Simulation summary

face-centered cubic zirconium, no spin by r2SCAN => volume per atom 23.3 Å^3/atom [lab value: Zr (Im-3m): volume = 23.72 Å³/atom (diffraction)]
TiGaBiCaO6 (space group Pc) by r²SCANh => volume per atom 11.3 Å^3/atom
rock-salt BaS (space group Fm-3m) by r2SCAN => volume per atom 33.2 Å^3/atom [lab value: volume = 32.58 Å³/atom (diffraction)]
ordered Rb0.25K0.75TaO3 (space group P4/mmm) by r2SCAN => volume per atom 12.8 Å^3/atom
AlHg2KTe4 (space group I222) by r2SCAN => volume per atom 36.8 Å^3/atom
TaInO3 (space group R3m) by r²SCANh => volume per atom 13.3 Å^3/atom
nowackiite (Zn3Cu6As4S12) by r²SCAN+rVV10 => volume per atom 18.8 Å^3/atom
ordered Mg0.25Cd0.75SiAs2 (space group P1) by HSEsol => volume per atom 23.3 Å^3/atom
Ba2Ni3N2 (space group Cmce) by r2SCAN => volume per atom 19.2 Å^3/atom
palladium monotelluride (PdTe) (space group R3m) by r2SCAN => volume per atom 23.0 Å^3/atom [lab value: PdTe (P63/mmc): volume = 21.17 Å³/atom (diffraction)]
barium diselenide (BaSe2) (space group C222_1) by r²SCAN+rVV10 => volume per atom 33.0 Å^3/atom [lab value: BaSe2 (C2/c): volume = 33.10 Å³/atom (diffraction)]
Mn2HgSrBa3O9 (space group P321) by r²SCAN+U => volume per atom 14.8 Å^3/atom